Simulation summary

DFT (r2SCAN) run on tetragonal YTaAl (P4/nmm, no. 129) finished: unit cell dimension a = 4.098 Å, unit-cell parameter c = 8.092 Å
HISS+SOC run on tetragonal Pb4SnS5(1 0 0) surface (I4/m, no. 87), t_film = 4.6 Å finished: computed minimum vertical band gap = 0.838 eV
DFT (r2SCAN) run on trigonal YScPd (P31m, no. 157) finished: unit cell dimension a = 7.082 Å, unit-cell parameter c = 4.776 Å
r2SCAN+SOC run on rhombohedral Hf3Zr5N8 (R-3m, no. 166), Cl(N) center (next to 3 Hf and 3 Zr), 1 out of 16 finished: electronic DOS in a window of about ±0.4 eV centered on the Fermi energy = 0.298 states/eV per atom
DFT (r2SCAN) run on tetragonal Ag12Ga3Sn (P4/mmm, no. 123), Si(Ga) center (site 2 of 2), 1 out of 6 (remark: doubtful: the k-mesh, or the interpolation on it, may be too coarse) finished: unit cell dimension a = 4.122 Å, unit-cell parameter c = 16.39 Å
DFT (r2SCAN) run on SrScP, (100) film, about 10 Å thick (on the ordered crystal's own axes) finished: electronic DOS in a window of about ±0.2 eV centered on the Fermi energy = 0.704 states/eV per atom
DFT-PBEsol run on TaMo2RuGe8 (Pm), neutral B interstitial, 24-atom cell finished: electronic DOS in a window of about ±0.4 eV centered on the Fermi energy = 0.314 states/eV per atom
DFT-PBEsol run on orthorhombic W5Ag(0 1 0) surface (Cmmm, no. 65), t_film = 13.9 Å finished: surface energy γ = 4.33 J/m2
PET-OMat-S (machine-learned potential) run on orthorhombic CaLa2Pt2PdSn3 (Amm2, no. 38) finished: G_VRH = 36.52 GPa, E_VRH = 95.51 GPa, isotropic Poisson ratio (VRH) = 0.307, polycrystalline P-wave velocity = 3.799 km/s, speed of sound (shear waves, polycrystal) = 2.003 km/s, θ_D from elastic constants = 232.0 K
DFT (r2SCAN) run on BaHOBr (Pnma), (010) surface, 8.6 Å film finished: slab thickness between the outermost nuclei = 7.935 Å, minimum distance between any two atoms = 0.964 Å
rVV10 run on Ti2Pt2SSe7 (P3m1), Cl substituting for Se (site 6 of 7), 1 in 21 finished: electronic DOS in a window of about ±0.4 eV centered on the Fermi energy = 0.445 states/eV per atom
r2SCAN+SOC run on monoclinic Zr2TiN2(0 1 0) surface (C2/m, no. 12), t_film = 6.9 Å finished: electronic DOS in a window of about ±0.2 eV centered on the Fermi energy = 0.503 states/eV per atom
r2SCAN+D3(BJ)-ATM run on triclinic La6PtSe3S2 (P-1, no. 2), neutral V(La) center (next to 2 Pt, 1 S and 3 Se), simulation box of 36 atoms finished: electronic DOS in a window of about ±0.4 eV centered on the Fermi energy = 0.589 states/eV per atom
DFT (r2SCAN) run on orthorhombic Ba2Ga3Al (Fmmm, no. 69), neutral V(Ba) center (next to 2 Al and 10 Ga), 24-atom host supercell, chemical potentials taken from the elemental phases finished: formation energy E_f = 3.32 eV
hybrid DFT (HSE06) run on rhombohedral La8SnSb3Te4 (R-3m, no. 166), neutral B(i) center, 32-atom host supercell, chemical potentials taken from the elemental phases (remark: doubtful: it includes the strain energy of another functional's geometry) finished: formation energy E_f = 2.33 eV
hybrid DFT (HSE06) run on LiFePb2O6, (010)-oriented film, thickness ≈ 8 Å, indices referred to the ordered cell (remark: not the ground state) finished: ionisation energy = 5.64 eV
DFT (LDA) run on NbCr (Pm-3m) (remark: doubtful: it includes the strain energy of another functional's geometry) finished: formation energy = 0.09 eV/atom
hybrid DFT (HSE06) run on monoclinic MoCrP4 (Cm, no. 8) finished: volume = 13.3 Å3/atom
HSEsol run on hexagonal Ti3Sn(10-10) surface, t_film = 5.1 Å (remark: doubtful: it includes the strain energy of another functional's geometry) finished: surface energy γ = 1.85 J/m2
AM05 run on Zn2PN3 (Cmc21), Hg substituting for Zn, 6.25% Hg finished: computed max. energy gap near E_F = 2.549 eV, computed HOMO-LUMO gap = 2.549 eV [measured: undoped Zn2PN3 (Cmc21): band gap 3.8 eV (powder, 295 K, diffuse reflectance)]
r2SCAN+SOC run on orthorhombic La2Rh2Au(1 1 0) surface (Cmmm, no. 65), t_film = 7.6 Å finished: electron work function = 2.58 eV
HSE12 run on Nb4Mo3Rh (Pmmm) finished: electronic DOS in a window of about ±0.4 eV centered on the Fermi energy = 0.422 states/eV per atom
HISS run on hexagonal NaO(11-20) surface (P63/mmc, no. 194), t_film = 9.2 Å finished: ionisation energy = 4.75 eV
rVV10 run on RhCo3Sb12 (R-3), As substituting for Sb (next to 1 Co, 1 Rh and 2 Sb), 1 in 24 (remark: doubtful: it includes the strain energy of another functional's geometry) finished: substitution energy = 0.05 eV